PBEsol predicts that alpha-quartz germanium oxide in #154 has a lattice constant a of 4.987 Å, a lattice constant c of 5.691 Å, a density of 4.253 g/cm³ and a mean distance to the nearest neighbour of 1.752 Å. In experiments on it, a = 4.99, c = 5.65 Å (α, quartz type (C8)) and the density is 4.25 g/cm³ (hexagonal, 298 K). GW (G0W0 from PBE) gives Cs2GeCl3I3 in #160 (uniaxial strain ∥ [0001]: +1.5%) a computed band gap of 1.47 eV. HSE06@PBE predicts that ordered SnGe0.5Si1.5N4 in #6 (uniaxial strain ∥ [001]: +1.2%) has a computed smallest direct gap of 3.204 eV. r²SCAN+rVV10 gives WSTe in #187 (1.5 GPa) (remark: doubtful: the gap is so narrow that the bands may be crossed or inverted) a computed band gap of 0.12 eV. PET-OMAD-S (machine-learned potential) gives AlScBi2O6 in #123 (3 GPa) a volume of 11.6 Å³/atom. vdW-DF-C09 gives NbTa2CN2 in #44 ((001) biaxial strain, ε∥ = +2%, ε⊥ = 0) a density of states within about 0.4 eV of the Fermi level of 0.246 states/eV per atom. PBE predicts that SnTi2Sr3O9 in #123 ((001) in-plane biaxial strain of +1.5%) has an energy relative to the unstrained cell of 5.365 meV/atom and a mean in-plane stress, positive in tension of 4.600 GPa. MACE-MPA-0+D3(BJ) (machine-learned potential) gives t-selenium ((0001) in-plane biaxial strain of +3%) (remark: without LO-TO splitting) a top optical phonon of 215 cm-1. Measurements on unstrained Se (chain-structured selenium, P3121) find a highest zone-centre phonon of 236 cm⁻¹ (powder, Raman spectroscopy). PBE0@PBE gives Ga5InP6 in #8 a computed band gap of 2.60 eV. MACE-MPA-0 (machine-learned potential) gives TiAl2SrO6 in #123 an elastic constant C44 of 89.60 GPa, a Poisson's ratio (Hill average) of 0.261, a longitudinal speed of sound in a polycrystal of 8.311 km/s, a transverse speed of sound in a polycrystal of 4.724 km/s and an elastic Debye temperature of 722.5 K. PBEsol gives FeGeSi in #69 ((001) in-plane biaxial strain of -1.5%) a volume of 12.6 Å³/atom. PET-OMat-S (machine-learned potential) predicts that Al2ZnSiN4 in #6 has an energy of formation of -1.08 eV/atom. PW91 predicts that palladium in #225 has an elastic constant C44 of 63.86 GPa, a Poisson's ratio (Hill average) of 0.391, a longitudinal speed of sound in a polycrystal of 4.358 km/s, a transverse speed of sound in a polycrystal of 1.845 km/s and an elastic Debye temperature of 250.2 K. Measurements on it find a C44 of 71.7 GPa (fcc, 298 K), a Poisson's ratio of 0.39 (296 K, annealed), a longitudinal speed of sound of 4.599 km/s (298 K, quasi-isotropic), a transverse speed of sound of 1932 m/s (polycrystal, 293 K) and a Debye temperature of 275 K (fcc, calorimetric, approximate). SCAN predicts that CrNbWN3 in #155 has a density of states within about 0.4 eV of the Fermi level of 0.337 states/eV per atom, a spin polarisation near the Fermi level of 72.72 % and a largest spin moment on one atom of 2.245 μB. PBE predicts that YAlO3 in #156 has a bulk modulus of 80 GPa. Measurements on YAlO3 (GdFeO3-type perovskite, Pnma) find a bulk modulus of 192 GPa (isothermal, from high-pressure compression). PBE gives ordered Ge0.5Si2.5N4 in #82 ((001) in-plane biaxial strain of +3%) a lattice constant a of 6.732 Å, a lattice constant c of 6.384 Å, a density of 3.732 g/cm³, a mean distance to the nearest neighbour of 1.775 Å, a shortest distance from N to its first shell of neighbours of 1.758 Å and a longest distance from N to its first shell of neighbours of 1.864 Å. MACE-MPA-0 (machine-learned potential) gives ScY2LaO6 in #156 a lowest optical phonon at the zone centre (negative if imaginary) of 61.90 cm⁻¹. PBEsol gives CuCdO2 in #156 (uniaxial strain ∥ [0001]: +0.8%) a volume of 13.5 Å³/atom. PBEsol predicts that ordered In0.25Al0.75As in #38 has a density of 4.261 g/cm³, a mean distance to the nearest neighbour of 2.477 Å, a lattice constant a of 4.090 Å, a lattice constant b of 8.177 Å, a lattice constant c of 11.55 Å and a mean distance from the In site to its 4 nearest neighbours of 2.589 Å. PBE gives rocksalt titanium mononitride in #225 (remark: without LO-TO splitting) a top optical phonon of 507 cm-1. MACE-MPA-0 (machine-learned potential) predicts that titanium orthosilicate in #166 has an elastic constant C44 of 18.63 GPa. MS2 gives SnSi6C7 in #160 (remark: doubtful: it includes the strain energy of another functional's geometry) an energy of formation of -0.03 eV/atom. PBEsol predicts that Ni5PtMn2 in #123 (uniaxial ε_[100] = -3%, ε⊥ = 0) has a mean distance to the nearest neighbour of 2.453 Å, a shortest distance from Pt to its first shell of neighbours of 2.502 Å and a longest distance from Pt to its first shell of neighbours of 2.575 Å. r2SCAN predicts that ordered Zr0.5Ti1.5NbN3 in #123 (uniaxial strain ∥ [100]: +4.5%) has a density of states within about 0.4 eV of the Fermi level of 0.454 states/eV per atom, an energy relative to the unstrained cell of 24.52 meV/atom and a uniaxial stress, positive in tension of 16.57 GPa. PBEsol gives Hf3ZrO8 in Amm2 a mean electron mass of 0.85 m_e. LDA gives NiRuGe2 in #4 (12 GPa) a density of states at the Fermi level of 0.149 states/eV per atom. PET-OMat-S (machine-learned potential) predicts that rhombohedral BiFeO3 in R3c (remark: not the ground state) has a volume of 12.9 Å³/atom. In the lab, BiFeO3 (R3c) shows a volume of 12.40 Å³/atom (10 K, diffraction). SevenNet-0 (machine-learned potential) gives Al2LuScO6 in #123 a volume of 9.9 Å³/atom. PBEsol gives CoRu2W in #123 a density of states within about 0.2 eV of the Fermi level of 0.830 states/eV per atom, a mean Fermi velocity of 4.095 10⁵ m/s, a shear modulus (Hill average) of 173.9 GPa, a Young's modulus (Hill average) of 443.6 GPa, an elastic constant C11 of 486.3 GPa and an elastic constant C12 of 227.1 GPa. PBEsol0 predicts that zincblende zinc(II) selenide in #216 ((001) biaxial strain, ε∥ = +1%, ε⊥ = 0) has a computed band gap of 2.41 eV. When ZnSe (F-43m) is measured, the band gap is 2.7 eV (p-type). PBE gives Al2In2NiLu in #63 a largest spin moment on one atom of 0.000 μB. PBEsol predicts that NiCoO3 in #148 ((0001) in-plane biaxial strain of -4.5%) has a density of states within about 0.2 eV of the Fermi level of 0.443 states/eV per atom, a spin polarisation near the Fermi level of 75.70 %, a largest spin moment on one atom of 0.715 μB and a mean in-plane stress, positive in tension of -19.92 GPa.